yttrium scandium indium nitride YScInN3, (010) slab, about 7 Å thick (on the ordered crystal's own axes), with Ga for the outermost Y
functional: rev-vdW-DF2
E_vac − E_CBM: 4.60 eV

MoS3SeW in Pm, 2D sheet, 2 layers
functional: LDA
computed smallest direct gap: 1.491 eV

Ga3SSe2 in Cm, 2D sheet, 1 layer
functional: PBE+D3(BJ)
E_vac − E_CBM: 3.80 eV

AlAs2B in P-4m2
functional: WC
computed energy band gap: 0.57 eV

L12 Fe3Pt in Pm-3m
functional: SevenNet-l3i5 (machine-learned potential)
formation energy per atom: -0.15 eV atom⁻¹

N2SiZn in R3m, (11-20) slab, 6.2 Å film
functional: PBE
E_vac − E_CBM: 4.22 eV

YSc4N5 in R-3m, Si substituting for N (site 2 of 3), 1 in 15
functional: PET-OMat-S (machine-learned potential)
ΔE_sub: 5.92 eV

magnesium vanadium oxide MgV2O6 in C2/m, (010) slab, 3.5 Å film
functional: HSEsol
VBM depth below vacuum: 8.63 eV

Zr3Al in Pm-3m, (111) surface, 10.1 Å film
functional: WC
remark: doubtful: it includes the strain energy of another functional's geometry
surface energy per unit area: 1.85 J/m2

tr6-CaSi2, Al-on-Si substitution (site 1 of 2), 1 in 16
functional: RPBE
DOS near E_F (about ±0.4 eV): 0.184 states/eV per atom

CdO7Si2Sn in C2
functional: PBE
V/N: 12.4 Å^3/atom

AsGa3PSb in P3m1
functional: PBE
formation energy per atom: -0.25 eV atom⁻¹

GeN8Si5 in Pm, C-on-N substitution (site 8 of 8), 1 in 24
functional: r2SCAN
total magnetization of the cell: 1 Bohr magnetons
largest atomic spin magnetic moment: 0.402 Bohr magnetons

Al4AsGa4N4P3 in R3m
functional: PBE
DOS near E_F (about ±0.4 eV): 0.090 states/eV per atom
ΔH_mix relative to GaAlNP (R3m) and GaAlNAs (R3m): 3.959 meV/atom

PbSb2Te4 in R-3m
functional: rev-vdW-DF2
formation energy per atom: -0.20 eV atom⁻¹

Fe in Fm-3m, (001) slab, 11.9 Å film
functional: PBE
remark: doubtful
computed energy band gap: 0.00 eV
observed: bulk Fe (Im-3m): band gap 0 eV (a metal, no gap)

intermetallic Mn3Ir, (0001) slab, about 8 Å thick
functional: PBE
DOS near E_F (about ±0.2 eV): 1.228 states/eV per atom

vanadium niobium boride V2NbB3 in P-3m1
functional: RPBE
formation energy per atom: -0.46 eV atom⁻¹

thallium titanium fluoride Tl2TiF6 in P-3m1
functional: PET-MAD-S 1.6 (machine-learned potential)
V/N: 16.1 Å^3/atom

indium aluminum gallium oxide In4Al3GaO12 in R3
functional: PBE
effective mass of electrons: 0.23 m_e

Tl2WCl6 in Fm-3m, (111) surface, 17.4 Å film
functional: LDA
work function Φ: 4.70 eV

spinel HgIn2S4
functional: PBE
V/N: 24.1 Å^3/atom
observed: volume 22.57 Å³/atom (diffraction)

2H-TaS2 in P63/mmc, sheet, 1 layer
functional: LDA
DOS near E_F (about ±0.2 eV): 0.732 states/eV per atom

scandium indium nitride Sc2InN3 in P-3m1, (10-10) slab, 11.2 Å film
functional: PBE
remark: doubtful: it includes the strain energy of another functional's geometry
surface energy per unit area: 2.71 J/m2